Si-I, (110) surface plane, 11.6-Å-thick slab passivated with hydrogen | GGA-PBEsol | ionization potential: 4.66 eV
monoclinic SnSi5C6 in Pm | PET-MAD-S 1.6 (machine-learned potential) | modulus of rigidity (Hill average): 157.6 GPa | modulus of elasticity (Hill average): 373.1 GPa | highest zone-center phonon frequency of the computed cell: 891.1 cm^-1
orthorhombic CdZn3O4 (cadmium zinc oxide) in Amm2 | RPBE+D3 | hole effective mass mh* harmonically averaged over directions: 0.300 m_e
monoclinic TaW2CN2 in Cm, P replacing N (P_N) (next to 3 Ta and 3 W), P doping level: 25% | GGA-PBEsol | density of states within about 0.4 eV of the Fermi energy: 0.281 states/eV per atom
SnGe4C in P3m1, (11-20) surface, 7.7 Å film | PW91 | theoretical energy band gap: 0.00 eV
SiO2 in I41/amd, Ge substituting for Si, 1 in 10 | LDA (remark: doubtful: it includes the strain energy of another functional's geometry) | ΔE_sub: 3.99 eV
hexagonal AcN (actinium nitride) in P63mc, (10-10) surface plane, 7.3 Å thick film | GGA-PBEsol | surface formation energy: 0.75 J/m2
monoclinic Ni8Al4Bi3Sb (nickel aluminum bismuth antimonide) in Cm | LDA | mean atomic volume: 14.7 A^3/atom
wurtzite CdS in P63mc, (10-10) surface plane, 14.3 Å thick film | GGA-PBEsol | surface formation energy: 0.39 J/m2
hexagonal intermetallic Mo3Sn in P63/mmc, (0001) surface plane, 9.3 Å thick film | GGA-PBEsol | density of states within about 0.2 eV of the Fermi energy: 0.483 states/eV per atom
orthorhombic Na3AlGeSe in Ima2 | PET-OMat-S (machine-learned potential) | ΔHf: -0.47 eV atom⁻¹
monoclinic intermetallic GaAl2 in C2/m | rSCAN | theoretical energy band gap: 0.00 eV
monoclinic Ge2SiN4 in P21/m, (010) surface plane, 6.1 Å thick film | GGA-PBEsol | ⟨dNN⟩: 1.737 Å | slab thickness d between the centres of the outermost atoms: 5.127 Å | shortest nearest-neighbor distance: 1.634 Å
Ge2PBr in Pmn21 | LDA (remark: doubtful: it includes the strain energy of another functional's geometry) | ΔHf: -0.29 eV atom⁻¹
t-ZrO2, (100) surface plane, 3.6 Å thick film | revPBE | ionization potential: 6.11 eV
rhombohedral Li2TaNbO6 (lithium tantalum niobium oxide) in R-3, (11-20) surface plane, 5.2 Å thick film | WC (remark: doubtful: it includes the strain energy of another functional's geometry) | surface formation energy: 0.98 J/m2
monoclinic Ge2SSe in P21/m, 2D sheet, 1L | PBE0@PBE | theoretical energy band gap: 2.42 eV [measured: bulk Ge2SSe (alloy, Pnma): band gap = 1.38 eV (polarised absorption and photoreflectance)]
trigonal Na2PdC2 (sodium palladium carbide) in P-3m1, neutral antisite Pd on the Na sublattice (Pd_Na), -2% biaxial strain in the (0001) plane of the ordered structure, 30-atom supercell, referenced to the pure elements | r²SCAN (remark: doubtful: it includes the strain energy of another functional's geometry) | formation enthalpy: 2.45 eV
Pd2PtSeS5, 2D sheet | HSE (remark: doubtful) | ionization potential: 6.86 eV
tetragonal intermetallic Sr3Hg2 in P4/mbm | MACE-MPA-0 (machine-learned potential) | mean atomic volume: 36.7 A^3/atom
orthorhombic CoNiGeSi in Pmc21, (010) surface plane, 11.6 Å thick film | GGA-PBE (remark: doubtful: it includes the strain energy of another functional's geometry) | surface formation energy: 1.95 J/m2
orthorhombic VSi (vanadium silicide) in Amm2, (010) surface plane, 10.5 Å thick film | CHGNet 0.3.0 (machine-learned potential) (remark: doubtful) | surface formation energy: 1.66 J/m2
K5BaSrSb3 in I-4m2 | PBE+D4 | ΔHf: -0.52 eV atom⁻¹
orthorhombic HfTiSi4 (hafnium titanium silicide) in Amm2, (010) surface plane, 5.4 Å thick film | optB88-vdW (remark: doubtful: it includes the strain energy of another functional's geometry) | surface formation energy: 2.17 J/m2
GeSSe, As replacing Se (As_Se) in a sheet, site fraction 1/12 | GGA-PBE (remark: doubtful) | work function Φ: 5.81 eV
InTe (indium telluride), (110)-oriented film, roughly 13 Å in thickness, outermost In sites occupied by Pb | revPBE | theoretical energy band gap: 0.00 eV
In2AsP in P3m1, Cd substituting for In (next to 1 As and 3 P), 1 in 18 | r²SCAN | ΔE_sub: 0.99 eV
Ba2LaCu2TaO8 in P4/mmm | GGA-PBE | density of states within about 0.4 eV of the Fermi energy: 0.152 states/eV per atom
tetragonal SnPb3O4 (tin lead oxide) in I4mm, 2D sheet, 3L | r2SCAN+rVV10 (remark: doubtful) | E_vac − E_CBM: 1.93 eV
BiTeCl in P63mc | PBE+D3(BJ) | a: 4.244 Å | c: 12.46 Å | ρ: 6.357 g/cm3 | ⟨dNN⟩: 2.990 Å | average interlayer spacing: 6.229 Å [measured: a = 4.245, c = 12.399 Å (hexagonal layered low-pressure phase, single crystal, single-crystal XRD)]
trigonal Zr3C2N in P-31m, O replacing C (O_C) (site 1 of 3), site fraction 1/12 | r²SCAN | ΔE_sub: -4.52 eV
orthorhombic BaAg2TiS4 (barium silver titanium sulfide) in I222, neutral Ti vacancy (V_Ti), 32-atom supercell | r²SCAN | mean outward displacement of first-shell atoms from the defect site: -0.440 Å | max. displacement of host atoms: 0.810 Å